Computed values

Within r2SCAN+D3(BJ), C4H5BrN2O in P-1 is found to have a volume of 10.9 Å³ per atom. In experiments on it, the volume is 11.53 Å³/atom (293 K, diffraction). Within HSE06, Ag2BaSeSiTe3 in Cmm2 is found to have a volume of 31.1 Å³ per atom. BeCu4Ge2Se6Te2Zn in Pm ((001)-plane biaxial strain: +1.6%) was studied in HSE06, where its calculated smallest direct gap equals 0.435 eV. Within HSE06, C2CaO6Sn in R-3 ((0001)-plane biaxial strain: -1.5%) is found to have a volume of 13.2 Å³ per atom. CuLi2S4Sb in Pc was studied in PBEsol, where its volume equals 20.8 Å³ per atom. SSeV3 in Cmcm was studied in LDA (remark: doubtful: it includes the strain energy of another functional's geometry), where its energy of formation equals -0.73 eV per atom. Al4As3GaN2 in I-4m2 was studied in PET-MAD-S 1.6 (machine-learned potential), where its energy of formation equals -0.61 eV per atom. C3Hf4Se in Cmmm was studied in MACE-MPA-0 (machine-learned potential), where its energy of formation equals -0.97 eV per atom. Within HSE06, Mo5Ni2Ru3 in Cm (at 10 GPa) is found to have a volume of 13.3 Å³ per atom. Mg4CuGa in I422 (+1.6% biaxial strain in the (110) plane) was studied in r2SCAN (remark: doubtful), where its energy relative to the unstrained cell equals 3.102 meV/atom. Within HISS, CoSbTi2 in P2_1/m (at the lattice parameters of Zr2CoSb) is found to have a density of states within about 0.2 eV of the Fermi level of 0.380 states/eV per atom. Sc2SnTe in I-42d was studied in r2SCAN, where its calculated band gap equals 0.56 eV. FeNTi2 in R-3m was studied in PBEsol, where its elastic constant C12 equals 106.1 GPa, its elastic constant C13 equals 95.47 GPa, its elastic constant C33 equals 334.7 GPa, its elastic constant C44 equals 43.43 GPa, its largest spin moment on one atom equals 1.004 μB and its Poisson's ratio (Hill average) equals 0.321. Within AM05, epsilon-tungsten hemicarbide ([0001] axis strained uniaxially by +1.6%) is found to have a density of states within about 0.2 eV of the Fermi level of 0.587 states/eV per atom, an energy relative to the unstrained cell of 3.478 meV/atom and a uniaxial stress, positive in tension of 5.389 GPa. Within PET-OMat-S+D3(BJ) (machine-learned potential), C3S8 in P-1 (at 6 GPa) (remark: without LO-TO splitting) is found to have a top optical phonon of 1393 cm⁻¹. GaAlO3 in Cmc21 was studied in r2SCAN+D3(BJ), where its median energy of the optical transitions equals 11.79 eV. Within MEAM (force field), Co7Mn in Im-3m (remark: without LO-TO splitting) is found to have a top optical phonon of 263 cm⁻¹. Within rSCAN, fcc palladium (remark: doubtful) is found to have a density of states within about 0.2 eV of the Fermi level of 2.189 states/eV per atom. Within LDA, YGeTaO6 in P42nm (remark: doubtful: it includes the strain energy of another functional's geometry) is found to have an energy of formation of -2.98 eV per atom. Within r2SCAN, GeSi5 in C222 (+1.5% biaxial strain in the (001) plane) is found to have a calculated smallest direct gap of 0.634 eV. AgW in Pm-3m was studied in r2SCAN+SOC, where its density of states within about 0.2 eV of the Fermi level equals 1.182 states/eV per atom and its mean Fermi velocity equals 3.590 10⁵ m/s. iron mononitride (FeN) in I4/mmm was studied in r2SCAN, where its bulk modulus equals 195 GPa. In the lab, FeN (P63/mmc) shows a bulk modulus of 198 GPa (synchrotron powder XRD in a diamond anvil cell). BiHf2KO6 in R3 was studied in PBEsol, where its shear modulus (Hill average) equals 75.29 GPa, its Young's modulus (Hill average) equals 187.6 GPa, its elastic constant C11 equals 244.6 GPa, its elastic constant C12 equals 95.51 GPa and its elastic constant C13 equals 65.01 GPa. Mn2Ga2AlIn in Pmm2 (Pmm2 order with 0% unlike pairs) was studied in HSE06, where its calculated band gap equals 0.00 eV.